Simulation summary

Cd2NaRbP2 [P4mm] (using the RbNaMg2P2 cell parameters) was studied in HSE06 hybrid DFT, where its calculated minimum direct band gap equals 0.948 eV. Within DD-r2SCANH, zinc-blende magnesium selenide is found to have a calculated minimum direct band gap of 4.586 eV. As measured, it has a band gap of 4.0 eV (zincblende). Within PBEsol+U, lanthanum hafnium oxide (La2Hf2O7) [C2/m] is found to have a calculated minimum direct band gap of 4.274 eV. Al2ScYN4 [P2/m] was studied in evGW0@r2SCAN, where its calculated minimum direct band gap equals 1.800 eV. fergusonite lanthanum niobate [C2/c] ((001) biaxial strain, ε = +1.2%) was studied in DD-PBE0, where its calculated minimum direct band gap equals 6.157 eV. In experiments on unstrained LaNbO4 (monoclinic fergusonite, C2/c), the band gap is 4.35 eV (powder, UV-vis diffuse reflectance). In3PAs2 [Cmc21] was studied in B3LYP, where its calculated minimum direct band gap equals 1.025 eV. In the lab, In3PAs2 (alloy, F-43m) shows a band gap of 0.7 eV (0 K, transmission edge and photoluminescence). Within HSE06 hybrid DFT, Cs2PbSe2O8 [R-3m] is found to have a calculated minimum direct band gap of 5.605 eV. Within DSH, AlAgSiO4 [I-4] is found to have a calculated minimum direct band gap of 6.834 eV. zinc-blende BeS [F-43m] was studied in HISS, where its calculated minimum direct band gap equals 7.471 eV. Within DFT-LDA, Zn6SSe4Te [P3m1] is found to have a calculated minimum direct band gap of 0.197 eV. CoVGe [F-43m] was studied in PBE0-1/3, where its calculated minimum direct band gap equals 3.221 eV. Within HSE06 hybrid DFT, Ga2ZnSe2 [C2/m] (using the HgGa2Se2 cell parameters) (remark: doubtful: it relaxed to a cell whose proportions differ from the given one's by over 8%) is found to have a calculated minimum direct band gap of 2.016 eV.